DFT results

Within PBE, LiAlSn$_{2}$O$_{6}$ in P4/mmm (remark: doubtful) is found to have a DOS within ~0.2 eV of E$_{F}$ of 0.074 states/eV per atom.
MoReS$_{4}$ in C2/m (ε_[001] = -2%, uniaxial) was studied in PBE+D3(BJ), where its volume equals 17 Å^3/atom.
TiMoSe$_{4}$ in P$\bar{6}$m2 (under 6 GPa) was studied in r2SCAN+rVV10, where its Fermi-level density of states equals 0.250 states/eV per atom.
Within PBEsol, rhombohedral BiFeO3 in R3c (+2% biaxial strain in the (0001) plane) is found to have a theoretical electronic band gap of 1.0 eV.
Within PBE0, WSiGe in P3$_{2}$12 (ε_[0001] = +1.5%, uniaxial) is found to have a theoretical smallest valence-to-conduction band gap at the same k-point of 1.587 eV.
Within r2SCAN+D3(BJ)-ATM, ZrPt$_{3}$SSe$_{7}$ in P3m1 (remark: doubtful: it includes the strain energy of another functional's geometry) is found to have a formation energy of -0.8 eV atom⁻¹.
Within r2SCAN, Li$_{2}$IrCd in F$\bar{4}$3m is found to have a lowest zone-center optical phonon frequency (negative if imaginary) of 137.2 cm⁻¹.
Pt3Zn2Al in P4/mmm was studied in PW91 (remark: doubtful: the k-mesh, or the interpolation on it, may be too coarse), where its DOS within ~0.2 eV of E$_{F}$ equals 0.235 states/eV per atom.
Zn2PH in P-6m2 (at 2 GPa) was studied in r2SCAN, where its volume equals 16 Å^3/atom.
Within r2SCAN, ordered Mg$_{0.5}$Zn$_{0.5}$O in P$\bar{6}$m2 (+1.6% strain along [0001], no Poisson relaxation) is found to have a theoretical electronic band gap of 1.8 eV. Experiment gives Mg0.5Zn0.5O (alloy) a band gap of 4.5 eV (film).
Within LDA, HfTi$_{3}$AlN$_{3}$ in P$\bar{3}$m1 (ε_[0001] = -0.5%, uniaxial) is found to have a strain-induced change in total energy of 0.378 meV per atom and a uniaxial stress (tension positive) of -1.697 GPa.
CaSrSn$_{2}$O$_{6}$ in P4/mmm was studied in MACE-MPA-0+D3(BJ) (machine-learned potential), where its volume equals 13 Å^3/atom.
Within MACE-MPA-0 (machine-learned potential), Ni$_{3}$Cu$_{3}$Sn$_{2}$ in R$\bar{3}$m is found to have a volume of 14 Å^3/atom.
InB$_{7}$N$_{8}$ in Cmm2 (under 4 GPa) was studied in GFN1-xTB (tight binding), where its electron effective mass m* equals 1.10 mₑ.
Within r2SCAN, Pb3VO4F in I4/mcm is found to have a maximum spin magnetic moment on a single atom of 1.740 Bohr magnetons.
Within rev-vdW-DF2, ordered MoS$_{0.25}$Se$_{1.75}$ in P3m1 is found to have a theoretical electronic band gap of 0.7 eV.
iron(III) vanadate-II was studied in r2SCAN, where its maximum spin magnetic moment on a single atom equals 4.120 Bohr magnetons. When FeVO4 (P-1) is measured, the ordered moment is 4.51 μB (for Fe, the largest of three sites, along the ellipse's major axis, at 2 K, by neutron diffraction).
Within rev-vdW-DF2, ScGe2SbTe5 in P3m1 (+2.4% biaxial strain in the (0001) plane) is found to have an electron effective mass m* of 0.48 mₑ.
RbNiCl3 in P63/mmc (-1.5% biaxial strain in the (0001) plane) was studied in B3LYP, where its theoretical electronic band gap equals 4.0 eV.
Within r2SCAN+rVV10, VTa2NbN4 in P3m1 (at 6 GPa) is found to have a DOS within ~0.2 eV of E$_{F}$ of 0.296 states/eV per atom.
Within SCAN, BiFe$_{2}$AlO$_{6}$ in R3 (-1.6% (0001) biaxial strain) (remark: doubtful) is found to have an electron effective mass m* of 1.82 mₑ.
Within r2SCAN, Ir2PtRuSi4 in Pm (remark: doubtful: it includes the strain energy of another functional's geometry) is found to have a formation energy of -0.7 eV atom⁻¹.
Within PBE, a 2D sheet of InSbTe$_{3}$ is found to have a unit-cell parameter a of 4.320 angstrom, an average nearest-neighbor distance of 3.003 angstrom, a distance between the outermost atomic planes of 7.141 angstrom, a min. In–1NN distance of 2.903 angstrom and a first-shell In bond distance (max.) of 3.189 angstrom.
ordered Ga$_{0.625}$Al$_{0.375}$N in P3m1 was studied in r2SCAN, where its electron effective mass m* equals 0.23 mₑ.
Within PBEsol, ordered In$_{0.625}$Al$_{0.375}$N in P3m1 is found to have a volume of 14 Å^3/atom.
Within RPBE, spinel LiTi$_{2}$O$_{4}$ in Fd$\bar{3}$m is found to have a DOS within ~0.4 eV of E$_{F}$ of 0.342 states/eV per atom.
Within r2SCAN, CaCo$_{2}$O$_{4}$ in Cmcm is found to have a volume of 9 Å^3/atom.
Within PBEsol, ZnHfF$_{6}$ in Fm$\bar{3}$m (remark: doubtful: it includes the strain energy of another functional's geometry) is found to have a formation energy of -3.2 eV atom⁻¹.
Ge2Ga2Se5 in P-3m1 was studied in rev-vdW-DF2, where its density equals 5.641 g/cm³, its average nearest-neighbor distance equals 2.654 angstrom, its unit-cell parameter a equals 3.835 angstrom, its unit cell dimension c equals 15.71 angstrom and its mean radius of the first coordination shell around the selenium site equals 2.730 angstrom.
K$_{2}$TaNbO$_{6}$ in R3m (under 4 GPa) was studied in r2SCAN, where its volume equals 13 Å^3/atom.
Within PBE0, AgCu$_{3}$O$_{2}$ in Cmce (+2% (001) biaxial strain) is found to have a theoretical electronic band gap of 2.6 eV.
MnCoPd$_{2}$ in Pmmm (ε_[001] = +0.5%, uniaxial) was studied in AM05, where its volume equals 13 Å^3/atom.